DFT results

| crystal | space group | system | functional | computed band gap [eV] | measured |
|---|---|---|---|---|---|
| monoclinic Ge1 O5 Ti1 Zn1 | No. 15 | - | AM05+U | 3.14 | - |
| β-USi2 | - | under biaxial strain of +3% in the (10-10) plane | DFT-HSE06 | 0.00 | - |
| monoclinic ordered YSc0.5In0.5N2 | No. 12 | - | LAK | 1.56 | - |
| 1T-TiSe2 | No. 164 | uniaxially strained by +0.75% along [1-100] | r2SCAN+D3(BJ) | 0.00 | unstrained TiSe2 (1T, normal (undistorted) phase, P-3m1): band gap = 0.08 eV (single crystal, ARPES) |